When MgGeN2 (Pna21) is measured, the band gap is 4.28 eV (film, optical transmittance). At the DD-r2SCANH level, MgGeN₂ in No. 8 shows a theoretical lowest direct band-gap energy E_dir of 3.335 eV.
According to LDA, C10H6S2 in P-1 (on the lattice of C10H6Se2) has a theoretical lowest direct band-gap energy E_dir of 2.546 eV.
According to LDA, C₅H₁₂Cl₂N₄OZn in No. 2 (at p = 1.5 GPa) has a theoretical lowest direct band-gap energy E_dir of 4.171 eV.
According to revTPSS, Sr2TaNO3 in Immm (+3% biaxial strain in the (001) plane) has a theoretical lowest direct band-gap energy E_dir of 0.684 eV.
At the r²SCAN level, Rb₂GeBr₂I₂ in No. 139 (under biaxial strain of +1% in the (001) plane) shows a theoretical lowest direct band-gap energy E_dir of 1.426 eV.
According to GW (G₀W₀@PBEsol), SnSi₆C₇ in No. 44 has a theoretical lowest direct band-gap energy E_dir of 1.604 eV.
In experiments on unstrained SiO2 (P42/mnm), the optical gap is 8.75 eV (single crystal, 290 K, optical absorption threshold). At the B1WC level, beta-tridymite SiO₂ in No. 194 ([11-20]–[0001] shear strain: +0.75%) shows a theoretical lowest direct band-gap energy E_dir of 7.208 eV.
At the LDA level, LiAsO₂ in No. 11 (remark: doubtful: it relaxed to a cell whose proportions differ from the given one's by over 8%) shows a theoretical lowest direct band-gap energy E_dir of 2.478 eV.
Measurements on unstrained InGaZnO4 (R-3m) find a band gap of 3.27 eV (powder, optical gap). At the mBJ level, the indium gallium zinc oxide InGaZnO₄ in No. 160 ([11-20]–[1-100] shear strain: +1.5%) shows a theoretical lowest direct band-gap energy E_dir of 2.921 eV.
According to PBEsol+D3(BJ), Al₄GaNP₄ in No. 44 (-2% [001] uniaxial strain) has a theoretical lowest direct band-gap energy E_dir of 0.625 eV.
At the HSEsol level, C7H7IN2S in P-1 (at 2 GPa) shows a theoretical lowest direct band-gap energy E_dir of 3.974 eV and an orientationally averaged effective hole mass (harmonic average) of 1.789 m_0.
At the PBEsol level, In₂Al₃As₄Sb in No. 119 shows a theoretical lowest direct band-gap energy E_dir of 0.601 eV.
At the HSE06 level, HgB₂GeO₆ in No. 148 (-2.25% biaxial strain in (11-20), no Poisson relaxation) shows a theoretical lowest direct band-gap energy E_dir of 4.341 eV.
In the lab, Ar (Fm-3m) shows a band gap of 14.3 eV (solid, solid, not at room temperature), a shear modulus of 1 GPa (solid, 76.8 K, Hill average of single-crystal elastic constants), a Young's modulus of 2.6 GPa (solid, 76.8 K, Hill average of single-crystal elastic constants), a C11 of 2.77 GPa (solid, single crystal, 80 K) and a C12 of 1.37 GPa (solid, single crystal, 80 K). According to HSE06+D3, fcc Ar has a theoretical lowest direct band-gap energy E_dir of 10.18 eV, an orientationally averaged effective hole mass (harmonic average) of 3.471 m_0, a Hill-averaged shear modulus GH of 1.06 GPa, a VRH Young's modulus of 2.38 GPa, an elastic constant C11 of 1.86 GPa and an elastic constant C12 of 0.62 GPa.
At the PBEsol level, B7PAs2Sb4 in R3m shows a theoretical lowest direct band-gap energy E_dir of 0.855 eV.
At the HSE06+D3(BJ) level, C₂₀H₁₈F₂N₂O₄ in No. 2 (at p = 1 GPa) (remark: doubtful: the cell isn't fully relaxed) shows a theoretical lowest direct band-gap energy E_dir of 2.250 eV.